Computed values

A neutral Sb-on-Fe antisite in FeSb2 [I4/mcm] (24-atom cell) was studied in DFT-PBEsol, where its electronic DOS in a window of about ±0.4 eV centered on the Fermi energy equals 0.786 states/eV per atom, its degree of spin polarisation around E_F equals -4.19 %, its total magnetization of the cell equals 3.235 μB and its maximum spin magnetic moment on a single atom equals 1.790 μB.
Within DFT-PBEsol, PdSe₂ [Pa3̄, #205] is found to have an a of 6.151 Å, a density of 7.545 g/cm³, an average nearest-neighbor distance ⟨d_NN⟩ of 2.490 Å and an average distance between Se and its 4 nearest neighbours of 2.540 Å. In the lab, PdSe2 (distorted pyrite-type orthorhombic, Pbca) shows a density of 6.77 g/cm³.
Within DFT-PBEsol, the AlSc₂ (101̄0) surface [P6₃/mmc, #194] (thickness t = 4.2 Å) is found to have a specific surface energy of 1.59 J/m².
Within DFT-PBEsol, the AlCoNbRu (110) surface [P4mm, #99] (thickness t = 8.7 Å) (remark: doubtful) is found to have an electronic DOS in a window of about ±0.2 eV centered on the Fermi energy of 0.495 states/eV per atom.
Within DFT-PBEsol, the Ge₄Pt (101) surface [P4/nbm, #125] (thickness t = 3.8 Å) is found to have an electron work function of 4.40 eV.
The (110) surface of RbCl [Pm-3m] (16.5 Å film) was studied in HSE06@PBE, where its ionisation energy equals 6.49 eV.
Within DFT-PBE, Pt substituting for Au in LaAu2Si2 [I4/mmm] (1 in 10) is found to have an a of 4.384 Å, a lattice constant c of 10.24 Å, a ⟨d_NN⟩ (dopant site, 4-fold coordination) of 2.497 Å and a volume change per atom of -0.720 %.
Within PET-OMat-S (machine-learned potential), AlAsIn₂P₂ [I4̄m2, #119] is found to have a V/N of 25.3 A^3/atom.
As₃B₄Sb [P4̄3m, #215] was studied in PET-OMAD-S (machine-learned potential), where its B_0 equals 122 GPa.
Within PW91, the ordered Si₁.₅Ge₀.₅C (110) surface [C222₁, #20] (thickness t = 13.6 Å) (remark: doubtful: it includes the strain energy of another functional's geometry) is found to have a specific surface energy of 1.12 J/m².
the Ge₂NiPd (010) surface [P2₁/m, #11] (thickness t = 3.5 Å) was studied in vdW-DF (remark: doubtful), where its electronic DOS in a window of about ±0.2 eV centered on the Fermi energy equals 0.630 states/eV per atom.
The neutral Au_In defect (site 3 of 5) in Au₄In₇Sb [Amm2, #38] (24-atom supercell) was studied in DFT-PBEsol, where its electronic DOS in a window of about ±0.4 eV centered on the Fermi energy equals 0.348 states/eV per atom.
The Sn_Sb defect in marcasite-type RuSb₂ [Pnnm, #58] (1/16 substitution) was studied in DFT-PBE (remark: doubtful: it includes the strain energy of another functional's geometry), where its substitutional energy equals 0.49 eV.
GaAlBi2 [P3m1] was studied in RPBE (remark: doubtful), where its electronic DOS in a window of about ±0.2 eV centered on the Fermi energy equals 0.031 states/eV per atom.
Within DFT-PBE, the Sb_Se defect (next to 3 Cd and 1 Hg) in ordered Cd₀.₅Hg₀.₅Se [P3m1, #156] (1/18 substitution) is found to have an a of 4.418 Å, a lattice constant c of 7.260 Å, a ⟨d_NN⟩ (dopant site, 4-fold coordination) of 2.780 Å and a volume change per atom of 0.963 %.
Within rSCAN, Ni₂Rh₃Y [Cmmm, #65] is found to have an electronic DOS in a window of about ±0.4 eV centered on the Fermi energy of 1.269 states/eV per atom.
Within DFT-PBE, the C_N defect (next to 2 Nb and 4 Ta) in ordered Ta₀.₅Nb₀.₅N [Pmm2, #25] (C doping level: 25%) is found to have an electronic DOS in a window of about ±0.4 eV centered on the Fermi energy of 0.340 states/eV per atom.
An ultrathin sheet of BiI₃ [P3̄1m, #162] (2 layers thick) was studied in SCAN, where its theoretical E_gap equals 2.55 eV. Experiment gives BiI3 (6-layer polytype, R-3) a band gap of 2.8 eV (film, 1 layer, scanning tunnelling spectroscopy).
Within PET-MAD-S 1.6 (machine-learned potential), Br₆CaRb₂Zn [Fm3̄m, #225] is found to have a B_0 of 27 GPa.
Within PBE+D4, the rock-salt MgO (001) surface (thickness t = 8.5 Å) (remark: doubtful: it includes the strain energy of another functional's geometry) is found to have a specific surface energy of 1.15 J/m². In the lab, it shows a surface energy of 1.2 J/m² ((001) face, extrapolated to 0 K).
BrCl₃N₄Ti₄ [Fmm2, #42] was studied in r2SCAN+D3(BJ), where its V/N equals 17.0 A^3/atom.
Within optB86b-vdW, the (11-20) surface of PdZnAl4 [R-3m] (8.3 Å film) is found to have an electronic DOS in a window of about ±0.2 eV centered on the Fermi energy of 0.448 states/eV per atom.
Within rVV10, Ge₃SSe₃Sn [Pm, #6] is found to have a V/N of 25.2 A^3/atom.
the AlGaInN₃ (100) surface [C2/m, #12] (thickness t = 7.5 Å) was studied in DFT-PBEsol, where its specific surface energy equals 2.14 J/m².
Within DFT-r2SCAN, the NbO₄Ti (100) surface [Cmmm, #65] (thickness t = 6.6 Å) is found to have an electron work function of 4.66 eV.
the half-Heusler MnPtSb (110) surface (thickness t = 8.8 Å) was studied in DFT-PBE, where its average nearest-neighbor distance ⟨d_NN⟩ equals 2.625 Å, its slab thickness d between the centres of the outermost atoms equals 6.997 Å and its shortest interatomic distance equals 2.529 Å.
An ultrathin sheet of SSeSn was studied in GLLB-SC, where its theoretical E_gap equals 1.81 eV.
Within PBEsol+D3(BJ), Se₂Si [I4̄2d, #122] (remark: doubtful: it relaxed to a cell whose proportions differ from the given one's by over 8%) is found to have a theoretical E_gap of 1.95 eV. In experiments on Se2Si (phase not stated), the band gap is 2.4 eV.
A neutral Hf vacancy (site 2 of 2) in Hf2TaNbN4 [P3m1] (32-atom cell) was studied in DFT-r2SCAN, where its electronic DOS in a window of about ±0.4 eV centered on the Fermi energy equals 0.283 states/eV per atom.
The (110) surface of Zr2CN [P4/mmm] (11.5 Å film) was studied in DFT-PBEsol, where its average nearest-neighbor distance ⟨d_NN⟩ equals 2.226 Å, its slab thickness d between the centres of the outermost atoms equals 9.293 Å and its shortest interatomic distance equals 2.135 Å.
Within DFT-PBEsol, Sn substituting for In in CuInO2 [P63/mmc] (under -3.6% of biaxial strain in the (0001) plane, 25% Sn) is found to have an a of 3.181 Å, a lattice constant c of 11.94 Å, a ⟨d_NN⟩ (dopant site, 6-fold coordination) of 2.207 Å and a volume change per atom of 1.182 %.
the Pb₂Pd (101) surface [I4/mcm, #140] (thickness t = 6.7 Å) was studied in DFT-PBEsol, where its specific surface energy equals 0.69 J/m².